LDA run on tetragonal Sc2YN3 (I4/mmm) finished: formation energy = -2.3 eV per atom
PBEsol run on bcc Ta, (001)-plane biaxial strain: +1% finished: volume = 18 Å³ per atom; vs measured: unstrained Ta (Im-3m): volume 18.01 Å³/atom (diffraction)